Simulation summary

Calculations on ScNbO4 (P-4m2) with DFT-PBEsol yield a mean atomic volume of 10.4 Å^3/atom.
With DFT-r2SCAN, we obtain for Tl2HgTe4 (I-4) a mean atomic volume of 37.1 Å^3/atom.
In the lab, unstrained Nb3Ge (Pm-3n) shows a volume of 17.25 Å³/atom (diffraction). Calculations on A15 Nb3Ge (Pm-3n) (+1% biaxial strain in the (110) plane) with DFT (LDA) yield a mean atomic volume of 16.3 Å^3/atom.
With SevenNet-l3i5 (machine-learned potential), we obtain for LiNaTe2 (P3m1) a mean atomic volume of 28.6 Å^3/atom.
With DFT-PBEsol, we obtain for Ge3TiO8 (C2/m) a mean atomic volume of 9.7 Å^3/atom.
With MEAM (force field), we obtain for Li2Mg (Fd-3m) (-1% equibiaxial strain in (001)) a mean atomic volume of 20.4 Å^3/atom.
With DFT-r2SCAN, we obtain for NbTiO4 (Cmmm) a mean atomic volume of 11.1 Å^3/atom.
With DFT-PBE, we obtain for zinc tin nitride (P-6m2) a mean atomic volume of 13.3 Å^3/atom.
Calculations on NbGaSr2O6 (P4/mmm) with SevenNet-l3i5 (machine-learned potential) yield a mean atomic volume of 13.0 Å^3/atom.
In experiments on unstrained K2SeBr6 (Fm-3m), the volume is 30.91 Å³/atom (diffraction). Calculations on potassium hexabromoselenate (Fm-3m) (under uniaxial strain of -0.5% in the [110] direction) with DFT (LDA) yield a mean atomic volume of 29.0 Å^3/atom.
Calculations on CuAu-ordered GaAlN2 with PBE+D4 yield a mean atomic volume of 10.9 Å^3/atom.
With DFT-PBEsol, we obtain for PdPtGeSi (Pm) (under uniaxial strain of +1.6% in the [100] direction) a mean atomic volume of 15.4 Å^3/atom.
Calculations on Rh9Gd4Si5 (R-3m) with PBE+U yield a mean atomic volume of 16.8 Å^3/atom.
Calculations on WAl (P4/mmm) with DFT-r2SCAN yield a mean atomic volume of 15.3 Å^3/atom.
Calculations on CuPt-ordered Ga2PAs (R3m) with GFN1-xTB (tight binding) yield a mean atomic volume of 23.2 Å^3/atom.
In experiments on HfN (Fm-3m), the volume is 11.53 Å³/atom (diffraction). Calculations on WC-type hafnium nitride with SevenNet-0 (machine-learned potential) yield a mean atomic volume of 12.0 Å^3/atom.
Calculations on TiMoAlC (P-3m1) with r2SCAN+rVV10 yield a mean atomic volume of 13.4 Å^3/atom.
Calculations on MoHfTi2Si4 (Pmm2) with DFT-PBEsol yield a mean atomic volume of 14.9 Å^3/atom.
Calculations on Al4Ba (I4/mmm) with DFT-PBEsol yield a mean atomic volume of 22.9 Å^3/atom.
With GFN1-xTB (tight binding), we obtain for AlGa3As4 (Amm2) a mean atomic volume of 23.4 Å^3/atom.
Calculations on VZrSiGe (Pmm2) (+1.2% equibiaxial strain in (001)) with MACE-MPA-0 (machine-learned potential) (remark: doubtful: it relaxed to a cell whose proportions differ from the given one's by over 8%) yield a mean atomic volume of 17.0 Å^3/atom.
With PBE+D3(BJ), we obtain for Al2PSb (R3m) (4 GPa) a mean atomic volume of 23.1 Å^3/atom.
With PET-OMAD-S (machine-learned potential), we obtain for GeGa2Te4 (I-4m2) a mean atomic volume of 26.6 Å^3/atom.
Calculations on HfSeTe (Cm) (Cm ordered phase, 54% dissimilar pairs) with PBE+D3(BJ) yield a mean atomic volume of 26.9 Å^3/atom.